MgZn2O3 (space group P3m1), In substituting for Mg (site 1 of 2), 1 in 6 by r2SCAN → calculated largest gap near EF 1.085 eV, calculated ε(lowest unoccupied) − ε(highest occupied) 0.000 eV [measured: MgZn2O3 (alloy, P63mc): band gap = 3.99 eV (film, optical transmission)]
orthorhombic Al2InN3 (space group No. 36), N-site C (C_{N}) (3-fold site), substitution level 1/18 by PBE0+D3(BJ)-ATM (remark: doubtful) → calculated largest gap near EF 1.629 eV
Ga3Nb3N8 (space group P-6) by revPBE (remark: doubtful: the k-points may have missed a band edge, or a crossing of bands) → calculated largest gap near EF 0.668 eV
monoclinic ZrO2, Zr-site Hf (Hf_{Zr}), substitution level 1/8 by HSE06@PBE → calculated largest gap near EF 5.583 eV, calculated ε(lowest unoccupied) − ε(highest occupied) 5.583 eV [measured: undoped ZrO2 (P21/c): band gap = 5.5 eV]
trigonal Cd2ZnS2Se (space group No. 156) by PBE → calculated largest gap near EF 1.031 eV, calculated ε(lowest unoccupied) − ε(highest occupied) 1.031 eV
WZ AlAs, Al-site Ge (Ge_{Al}), substitution level 1/18 by HSE06 → calculated largest gap near EF 0.882 eV, calculated ε(lowest unoccupied) − ε(highest occupied) 0.000 eV, largest atomic spin magnetic moment 0.141 μB [measured: undoped AlAs (F-43m): band gap = 2.16 eV (298 K)]
KPt2S3 (space group R-3m) by PBE0@PBE → calculated largest gap near EF 2.802 eV, calculated ε(lowest unoccupied) − ε(highest occupied) 2.802 eV
Hf3S5Se, sheet by HSE06 → calculated largest gap near EF 2.042 eV, calculated ε(lowest unoccupied) − ε(highest occupied) 2.042 eV